CsKH6SnO6 [R3] / SevenNet-0 (machine-learned potential) / formation enthalpy: -1.4 eV/atom
ZrTa2C3 [P-3m1] / r2SCAN meta-GGA (remark: doubtful: it includes the strain energy of another functional's geometry) / formation enthalpy: -0.9 eV/atom
Zn3STe2 [I4/mmm] / PET-OMAD-S (machine-learned potential) / formation enthalpy: -0.2 eV/atom
BAlSbAs [Cm] / PET-MAD-S 1.6 (machine-learned potential) / formation enthalpy: 0.1 eV/atom
TiMoN2 [P-6m2] / optB88-vdW / formation enthalpy: -1.1 eV/atom
wurtzite ZnS [P63mc], initial structure: wurtzite / DFT (PBE) (remark: doubtful: it includes the strain energy of another functional's geometry) / formation enthalpy: -0.8 eV/atom [experiment: ZnS (sphalerite, F-43m): formation enthalpy -205.98 kJ/mol (298.15 K)]
YScAl2O6 [P-3m1] / DFT (PBEsol) / formation enthalpy: -3.4 eV/atom
ScRh6C2S2 [Pm] / DFT (PBE) (remark: doubtful: it includes the strain energy of another functional's geometry) / formation enthalpy: -0.2 eV/atom
ordered Hf0.25Zr0.25Ti0.5Cr2 [P3m1] / DFT (PBEsol) (remark: doubtful: it includes the strain energy of another functional's geometry) / formation enthalpy: 0.0 eV/atom
Mo4Te3 [R-3m] / r²SCAN+rVV10 (remark: doubtful: it includes the strain energy of another functional's geometry) / formation enthalpy: 0.4 eV/atom
HfTi2NiSi4 [Pm] / DFT (PBEsol) / formation enthalpy: -0.6 eV/atom
Pd2PBr [P-6m2] / MACE-MPA-0 (machine-learned potential) (remark: doubtful: it includes the strain energy of another functional's geometry) / formation enthalpy: 0.1 eV/atom
CrMoB8 [C2/m] / RPBE (remark: doubtful: it includes the strain energy of another functional's geometry) / formation enthalpy: -0.2 eV/atom
Hf4ZrS2Se8 [P-3m1] / DFT (PBE) (remark: doubtful: it includes the strain energy of another functional's geometry) / formation enthalpy: -1.4 eV/atom
RuNiAl2 [P4/mmm] / DFT (PBEsol) / formation enthalpy: -0.7 eV/atom
TiTaSe4 [P-3m1] / r²SCAN+rVV10 / formation enthalpy: -1.1 eV/atom
Pt2AgCu5 [Cmmm] / SevenNet-l3i5 (machine-learned potential) / formation enthalpy: -0.1 eV/atom
D023 ZrAl3 / TPSS / formation enthalpy: -0.5 eV/atom [experiment: formation enthalpy -206.4 kJ/mol (D023 tetragonal (tI16), 298 K, solution calorimetry in liquid Al)]
Al6N5Sb [P3m1] / DFT (PBEsol) / formation enthalpy: -1.2 eV/atom
YSc2Al2N5 [Imm2] / DFT (PBEsol) (remark: doubtful: it includes the strain energy of another functional's geometry) / formation enthalpy: -1.5 eV/atom
SbVTe4 [P-6m2] / SCAN (remark: doubtful: it includes the strain energy of another functional's geometry) / formation enthalpy: -0.1 eV/atom
SrSnO2 [P4mm] / DFT-LDA / formation enthalpy: -2.3 eV/atom
ordered Ta0.75Nb0.25NO [Cm] / WC (remark: doubtful: it includes the strain energy of another functional's geometry) / formation enthalpy: -1.9 eV/atom
ordered Sn0.5Si2.5Ge2C [Cm] / DFT (PBEsol) (remark: doubtful: it includes the strain energy of another functional's geometry) / formation enthalpy: 0.2 eV/atom